DFT results

Co3Ni2Si10 (#12) by PET-OMat-S (machine-learned potential) => formation energy -0.44 eV atom⁻¹
rock-salt SrS (Fm-3m), +1% uniaxial strain along [001] by WC => atomic volume 27.0 Å³/atom; vs expt.: unstrained SrS (Fm-3m): volume 27.14 Å³/atom (diffraction)
Li3BiSe3 (#161) by DFT-PBEsol (remark: doubtful) => conduction-band effective mass 0.66 m_e
PtFe5 (Cmmm) by MACE-MPA-0 (machine-learned potential) => Hill shear modulus 76.08 GPa, VRH-averaged elastic modulus E 203.2 GPa
zinc blende HgSe (#216) by SevenNet-0 (machine-learned potential) => atomic volume 30.9 Å³/atom; vs expt.: volume 28.07 Å³/atom (diffraction)
GaN, +3.6% biaxial strain in (0001), no Poisson relaxation by SevenNet-0 (machine-learned potential) => lowest optical-branch frequency at the BZ center (negative for an imaginary mode) 137.3 1/cm
HfTiO4 (I-4m2), -1% biaxial strain in the (001) plane by rSCAN => computed smallest valence-to-conduction band gap at the same k-point 3.004 eV
Fe2RuNi (R-3m) by SevenNet-0 (machine-learned potential) (remark: without LO-TO splitting) => highest phonon wavenumber at q = 0 (without LO–TO splitting) 363 1/cm
SnSiC2 (#156), -1% axial strain in the [0001] direction by DFT-r2SCAN => conduction-band effective mass 0.40 m_e
Ba2FeNbO6 (#123), +1.6% biaxial strain in (110), no Poisson relaxation by DFT-PBEsol => net magnetic moment μ 0.42 μ_B/atom
TiSSe (#164), +2% axial strain in the [1-100] direction by GFN1-xTB (tight binding) (remark: doubtful: it relaxed to a cell whose proportions differ from the given one's by over 8%) => atomic volume 18.4 Å³/atom
HfSiO4 (I41md) by HSE06@PBE => computed band gap 5.05 eV; vs expt.: HfSiO4 (amorphous): band gap 6.0 eV